Computed values

With BLYP, we obtain for Au₂Ga (Fm-3m, no. 225) a min. optical phonon freq. at Γ (imag. as negative) of 79.20 1/cm.
With MACE-MPA-0 (machine-learned potential), we obtain for AuCsTe (Cmcm, no. 63) a V/N of 45.2 A^3/atom. In the lab, AuCsTe (Pmma) shows a volume of 39.55 Å³/atom (diffraction).